Task: estimate the DFT (r2SCAN) result for SnSiC2 (P63mc).
Answer: average volume per atom 13.2 Å³ per atom

Q: What does MACE-MPA-0 (machine-learned potential) give for TiAl₂Ba₃O₈ (Cm)?
A: The bulk modulus B0 is 52 GPa.

Q: What does GFN1-xTB (tight binding) give for Ag₃NaI₄ (P4̄3m) ((001) plane strained biaxially by -0.75%)?
A: The calculated band gap is 2.88 eV.

Q: What does PET-MAD-S 1.6 (machine-learned potential) give for NbWO₄ (Cmmm) ((001) plane strained biaxially by +3%)?
A: The lowest zone-center optical phonon frequency (negative if imaginary) is 156.8 1/cm.

Task: estimate the DFT-LDA result for AlGaIn₂O₆ (P6̄m2) (pressure: 8 GPa).
Answer: lowest zone-center optical phonon frequency (negative if imaginary) 91.23 1/cm

Q: What does DFT-LDA give for BaSrH4 (P4/mmm)?
A: The bulk modulus B0 is 37 GPa.

Q: What does hybrid DFT (HSE06) give for ScYO₃ (P3m1)?
A: The calculated lowest direct bandgap is 5.826 eV.

Task: estimate the DFT (r2SCAN) result for Ti₃HfO₈ (Cmmm) ((100) plane strained biaxially by -3%).
Answer: harmonic average of the effective mass of holes over crystal directions 2.447 m_e, strain energy per atom 40.59 meV atom⁻¹ and mean in-plane stress σ∥ (positive = tensile) -20.79 GPa

Experiment gives unstrained SnSe2 (CdI2 type, P-3m1) a smallest direct gap of 1.62 eV (single crystal, 300 K, forbidden direct transitions, optical absorption edge).
Task: estimate the r2SCAN+D3(BJ) result for SnSe₂ (P6₃mc) (in the unit cell of SnS₂).
Answer: calculated lowest direct bandgap 0.784 eV

Q: What does PET-OMat-S (machine-learned potential) give for CoFeLu₂C₂ (Pmmm)?
A: The lowest zone-center optical phonon frequency (negative if imaginary) is 94.94 1/cm.

Task: estimate the PET-OMAD-S+D3(BJ) (machine-learned potential) result for Sc2GaAlS6 (R3) (+1% uniaxial strain along [0001]).
Answer: strain energy per atom 0.515 meV atom⁻¹ and longitudinal stress in uniaxial tension (+) or compression (−) 0.862 GPa

Measurements on unstrained BaZrO3 (perovskite, Pm-3m) find a band gap of 5.0 eV (powder, optical spectroscopy).
Task: estimate the HSE06@PBE result for cubic BaZrO3 (Pm-3m) (+2.25% uniaxial strain along [001]).
Answer: calculated band gap 4.91 eV

Q: What does DFT (PBEsol) give for ZnMgO₂ (Cm)?
A: The average volume per atom is 11.9 Å³ per atom.

Q: What does DFT (PBEsol) give for Al₈CuPtIr₂ (C222) (+1.2% uniaxial deformation along [001])?
A: The average volume per atom is 15.6 Å³ per atom.

Task: estimate the rev-vdW-DF2 result for Al₄Ni₂W₃ (C222).
Answer: density of states within about 0.2 eV of the Fermi energy 0.738 states/eV per atom

Task: estimate the DFT (PBEsol) result for ZrN (P6₃/mmc) ((0001) plane strained biaxially by -1.5%).
Answer: lowest zone-center optical phonon frequency (negative if imaginary) 189.2 1/cm